DFT results

Within r2SCAN+rVV10, SnWO3 [P-1] is found to have a mean atomic volume of 15.1 A^3/atom.

Within DFT (r2SCAN), Sb2S3 [Pnn2] is found to have a mean atomic volume of 28.4 A^3/atom. Measurements on Sb2S3 (Pnma) find a volume of 24.25 Å³/atom (diffraction).